Computed values

According to PBEsol+DMFT, FePdNi4 (space group #12) has a calculated band gap of 0.00 eV. At the HSE06 level, the (010) surface of CdZn2S3 (space group #9) (film 17.6 angstroms in thickness) shows a calculated band gap of 3.00 eV. According to HSE06, Ta2Pt2SiGe (space group Pmn21) has a calculated band gap of 0.00 eV. According to HSE06, the (11-20) surface of CsSnBi (space group P63mc) (9.2 Å film) has a calculated band gap of 0.79 eV. According to M05-2X, stannic sulfide (space group #205) has a calculated band gap of 1.34 eV. As measured, SnS2 (2H polytype, hexagonal layered, P-3m1) has a band gap of 2.25 eV (single crystal, 300 K, FTIR optical absorption). At the r²SCAN+D3(BJ)-ATM level, KRh2P2 (space group #139) shows a calculated band gap of 0.00 eV. According to HSEsol, the (100) surface of Y2S2Se (space group Immm) (12.0 Å film) has a calculated band gap of 2.29 eV. According to r²SCAN, the (101) surface of Pt2AgZn2 (space group #127) (film 10.5 angstroms in thickness) has a calculated band gap of 0.00 eV. At the HSE06 level, the (11-20) surface of KNaPH (space group #156) (film 7.4 angstroms in thickness) shows a calculated band gap of 1.13 eV. According to HSE06, Zn2SnGeAs4 (space group #82) has a calculated band gap of 0.83 eV. At the PBEsol level, TaNb2W2Mo (space group #65) shows a calculated band gap of 0.00 eV. At the HSE06 level, the (001) surface of Co2SnGe (space group #14) (film 13.4 angstroms in thickness) shows a calculated band gap of 0.00 eV. According to HSE06, Ta4Nb5 (space group #139) has a calculated band gap of 0.00 eV. At the HSE06 level, the (110) surface of Fe3CoPt4 (space group P4/mmm) (5.7 Å film) shows a calculated band gap of 0.00 eV. At the MVS level, a slab model of the (100) surface of TlHF2 (with a thickness of about 9 Å, orientation given in the ordered crystal's own axes) shows a calculated band gap of 3.60 eV. At the HSE06 level, SrCaY4O8 (space group #216) shows a calculated band gap of 5.56 eV.